First-principles data

vdW-DF2 gives Mg₅Sc₃ (I4/mmm) a V/N of 23 Å³ per atom.

DFT (r2SCAN) gives CoPt₃O₆ (Cmmm) (remark: not the ground state) a V/N of 11 Å³ per atom.

r2SCAN+D3(BJ) predicts that Se (C2/c) has a V/N of 29 Å³ per atom. Experimentally, Se (P21/c) has a volume of 29.81 Å³/atom (299 K, diffraction).

DFT (PBEsol) predicts that CuAlS₂ (P6₃/mmc) (-1.2% uniaxial strain along [11-20]) has a V/N of 18 Å³ per atom. In experiments on unstrained CuAlS2 (I-42d), the volume is 18.38 Å³/atom (diffraction).

PBEsol+D4+SOC predicts that GaB₂NAs₂ (P3m1) has a V/N of 13 Å³ per atom.

PET-OMat-S+D3(BJ) (machine-learned potential) predicts that BaSO3 (P21/m) has a V/N of 17 Å³ per atom.

hybrid DFT (HSE06) predicts that BaAuIn₅ (P4/mmm) has a V/N of 28 Å³ per atom.

DFT (PBEsol) predicts that Li₂Zn₂AsP (Cm) has a V/N of 15 Å³ per atom.

DFT (PBEsol) gives Zr₂GaBi₃ (P4̄m2) a V/N of 24 Å³ per atom.

DFT (PBEsol) gives GeSe₂ (P3₁21) a V/N of 26 Å³ per atom.

LAK predicts that ZrPdSn (P6₃mc) has a V/N of 21 Å³ per atom. Experimentally, ZrPdSn (F-43m) has a volume of 21.05 Å³/atom (diffraction).

DFT (PBEsol) gives CaCo₂P₂ (I4/mmm) a V/N of 14 Å³ per atom.

DFT (PBEsol) predicts that Hf5Co3 (P4/mmm) has a V/N of 17 Å³ per atom.

DFT (PBEsol) predicts that Li2GeF6 (P-31m) has a V/N of 10 Å³ per atom. In experiments on Li2GeF6 (P321), the volume is 10.48 Å³/atom (diffraction).

hybrid DFT (HSE06) predicts that Zn2SbTe (Amm2) has a V/N of 24 Å³ per atom.

DFT (LDA) predicts that Hf₃WN₄ (Cmmm) has a V/N of 11 Å³ per atom.